Calculated properties

Task: estimate the MACE-MPA-0 (machine-learned potential) result for NbSi3C4 (P3m1, no. 156).
Answer: bulk modulus K 171 GPa

Q: What does r²SCAN give for Ca2HfZrSb4 (P2/m, no. 10)?
A: The average volume per atom is 28 A^3/atom.

Q: What does HSE06 give for CaZnPb2As4 (I-4, no. 82) (remark: doubtful: it includes the strain energy of another functional's geometry)?
A: The formation energy is -0.2 eV/atom.

Q: What does PET-MAD-S 1.6 (machine-learned potential) give for SrCuAsF (P4/nmm, no. 129)?
A: The lowest ω_opt(Γ) (< 0 if imaginary) is 76.05 cm⁻¹.

Q: What does GGA-PBEsol give for Cs2PoI6 (I4/m, no. 87) ((001) plane strained biaxially by +3%)?
A: The strain energy is 2.466 meV/atom and the average in-plane stress (tensile positive) is 0.304 GPa.

Task: estimate the HSE06 result for LiScTe2 (P-3m1, no. 164).
Answer: bulk modulus K 37 GPa

Q: What does MACE-MPA-0 (machine-learned potential) give for NaCa2AlS4 (I-42m)?
A: The lowest ω_opt(Γ) (< 0 if imaginary) is 85.68 cm⁻¹.

Q: What does GGA-PBEsol give for BiInO3 (R3c, no. 161)?
A: The Hill shear modulus is 37.00 GPa, the Hill-averaged Young's modulus is 99.37 GPa, the elastic constant C11 is 190.3 GPa, the elastic constant C12 is 124.7 GPa and the elastic constant C13 is 62.25 GPa.

Q: What does HSE12s give for BaSrMnTeO6 (F-43m, no. 216) (remark: not the ground state)?
A: The Hill shear modulus is 73.03 GPa, the Hill-averaged Young's modulus is 186.0 GPa, the ω_max(Γ) of the simulation cell is 780.4 cm⁻¹, the largest atomic spin magnetic moment is 4.460 μB, the Hill-averaged Poisson ratio is 0.273 and the aggregate compressional wave velocity VP is 6.099 km/s.

Task: estimate the r2SCAN+rVV10 result for SnPbCdO2Cl2 (Cm, no. 8).
Answer: electron effective mass m* 0.48 m0

Task: estimate the SevenNet-l3i5+D3(BJ) (machine-learned potential) result for BiTeF (P6_3mc, no. 186).
Answer: Hill shear modulus 8.10 GPa, Hill-averaged Young's modulus 22.64 GPa, elastic constant C11 63.11 GPa, elastic constant C12 37.05 GPa, elastic constant C13 23.30 GPa and elastic constant C33 46.20 GPa

Task: estimate the MACE-MPA-0 (machine-learned potential) result for NiAuBi3 (P21/m) (+6.75% shear strain between [010] and [001]).
Answer: strain energy 5.088 meV/atom and τ 0.909 GPa

Task: estimate the GGA-PBEsol result for ZrCuInAl (Pmmm).
Answer: lowest ω_opt(Γ) (< 0 if imaginary) 80.85 cm⁻¹

Task: estimate the GGA-PBEsol result for YTaB4 (P6/mmm) (remark: without LO-TO splitting).
Answer: highest Γ-point phonon frequency 781 cm⁻¹

Task: estimate the HSE06 result for Al2SiSe (I-42d, no. 122).
Answer: theoretical electronic band gap 1.8 eV

Task: estimate the r2SCAN+D3(BJ)-ATM result for K2OsO2Cl4 (I4/mmm).
Answer: formation energy -1.5 eV/atom

Task: estimate the MACE-MPA-0 (machine-learned potential) result for LuRbO2 (R-3m, no. 166).
Answer: average volume per atom 19 A^3/atom
Experimentally, it has a volume of 15.98 Å³/atom (diffraction).

Task: estimate the TASK result for InScGe2O7 (C2).
Answer: theoretical smallest valence-to-conduction band gap at the same k-point 4.832 eV

Task: estimate the r2SCAN+rVV10 result for CsNaCrCl6 (P312, no. 149).
Answer: largest atomic spin magnetic moment 2.262 μB

Q: What does PET-OMAD-S (machine-learned potential) give for Ta3AlB8 (P6/mmm, no. 191)?
A: The average volume per atom is 9 A^3/atom.

Q: What does r2SCAN+rVV10 give for C11b TaNi2?
A: The theoretical electronic band gap is 0.0 eV.

Q: What does r²SCAN give for NaCdCl3 (Pm-3m, no. 221)?
A: The theoretical smallest valence-to-conduction band gap at the same k-point is 3.383 eV.

Q: What does r²SCAN give for ScGe (Cmcm, no. 63) (+1.6% (001) biaxial strain, out-of-plane dimension fixed) (remark: without LO-TO splitting)?
A: The highest Γ-point phonon frequency is 254 cm⁻¹.

Task: estimate the PET-OMat-S (machine-learned potential) result for La6InAgZn4 (I4/mmm, no. 139) (-2.4% [001] uniaxial strain).
Answer: average volume per atom 28 A^3/atom

Q: What does GGA-PBEsol give for Rb5NaS2Te (P4/mmm, no. 123)?
A: The formation energy is -0.9 eV/atom.

Task: estimate the vdW-DF2 result for ZnAl2HfN4 (I-42m, no. 121) (remark: doubtful).
Answer: harmonic average of the effective mass of holes over crystal directions 2.198 m0

Q: What does MACE-MPA-0 (machine-learned potential) give for TaPt5 (C2/m, no. 12) (+3% (001) biaxial strain, out-of-plane dimension fixed)?
A: The strain energy is 47.51 meV/atom and the average in-plane stress (tensile positive) is 14.73 GPa.

Task: estimate the TASK result for ZnHg3TeSe3 (Cm, no. 8).
Answer: electron effective mass m* 0.04 m0

Q: What does BEEF-vdW give for hcp Ni (remark: doubtful)?
A: The average vF is 1.877 10⁵ m/s.

Task: estimate the PET-MAD-S 1.6 (machine-learned potential) result for SrLaAg2As2 (P-3m1) (on the lattice of SrLaAg2Sb2).
Answer: lowest ω_opt(Γ) (< 0 if imaginary) 54.60 cm⁻¹

Task: estimate the HSE06 result for V6AlGa (Pm-3, no. 200) (at the lattice parameters of V6AlSn).
Answer: theoretical electronic band gap 0.0 eV

Q: What does GGA-PBEsol give for HfTiMnPt (P4mm, no. 99)?
A: The lowest ω_opt(Γ) (< 0 if imaginary) is 111.3 cm⁻¹.